Simulation summary

formula & space group & case & theory & atomic volume [Å³ per atom] & experimental value \\
\hline
δ′-niobium(III) nitride & P6$_{3}$/mmc & (0001) plane strained biaxially by -2.4% & r2SCAN & 10.3 & unstrained NbN (P63/mmc): volume = 10.55 Å³/atom (diffraction) \\
hexagonal zinc monoselenide & - & - & LDA & 21.4 & volume = 22.39 Å³/atom (diffraction) \\
TaNbWC3 & I4mm & - & PBEsol & 10.7 & - \\
KNa2CuO2 & I4mm & at 4 GPa & PBEsol & 15.1 & - \\
B2 ruthenium monoaluminide & Pm$\bar{3}$m & - & PBE & 13.6 & volume = 13.39 Å³/atom (diffraction) \\
β-LiAl & Fd-3m & - & PET-OMat-S (machine-learned potential) & 15.9 & - \\
O3-sodium cobalt oxide & - & - & LDA & 8.9 & - \\
tetragonal GaInN$_{2}$ & P$\bar{4}$m2 & - & LDA & 12.9 & - \\
AlB2-type zirconium boride & - & external pressure of 10 GPa & PET-MAD-S 1.6 (machine-learned potential) & 9.8 & ZrB2 (P6/mmm) at ambient pressure: volume = 10.18 Å³/atom (diffraction) \\
hexagonal Lu (lutecium) & P6$_{3}$/mmc & - & LDA & 26.0 & volume = 29.69 Å³/atom (diffraction) \\
CsCl-type MgLi & - & - & PBEsol & 19.9 & - \\
diamond cubic elemental tin & - & - & PBE & 36.8 & volume = 34.19 Å³/atom (diffraction) \\
cubic PtHfSi & F$\bar{4}$3m & (111) plane strained biaxially by +1.5% & vdW-DF-cx & 18.9 & unstrained PtHfSi (Pnma): volume = 15.91 Å³/atom (diffraction) \\
trigonal AlScN$_{2}$ & P3m1 & - & rev-vdW-DF2 & 12.4 & - \\
sulvanite-type copper vanadium selenide & - & - & PET-OMAD-S (machine-learned potential) & 20.9 & - \\
hexagonal BN (boron nitride) & P$\bar{6}$m2 & (0001) plane strained biaxially by -1% & rev-vdW-DF2 & 8.7 & unstrained BN (F-43m): volume = 5.91 Å³/atom (diffraction) \\
cubic ZnTe (zinc telluride) & F$\bar{4}$3m & external pressure of 1.5 GPa & bond-order (force field) & 26.7 & ZnTe (F-43m) at ambient pressure: volume = 28.08 Å³/atom (diffraction) \\
zincblende zinc monosulfide & F$\bar{4}$3m & (001) plane strained biaxially by +0.8% & Stillinger-Weber (force field) & 19.9 & unstrained ZnS (F-43m): volume = 20.51 Å³/atom (diffraction) \\
Y2SeS & P4/mmm & - & PET-OMAD-S (machine-learned potential) & 21.7 & - \\
hcp Ag & P63/mmc & -0.5% biaxial strain in the (0001) plane & r2SCAN & 17.2 & unstrained Ag (P63/mmc): volume = 17.81 Å³/atom (diffraction) \\
Li8Te3O & Pm-3m & - & PBEsol & 18.1 & - \\
B1 sodium bromide & - & external pressure of 1.5 GPa & PET-OMAD-S (machine-learned potential) & 24.5 & NaBr (Fm-3m) at ambient pressure: volume = 26.65 Å³/atom (305 K, diffraction) \\
Zn2SSe & P3m1 & -0.5% biaxial strain in the (0001) plane & PBEsol & 20.6 & - \\
hexagonal Cu$_{2}$MoTi & P$\bar{6}$m2 & - & PBEsol & 13.7 & - \\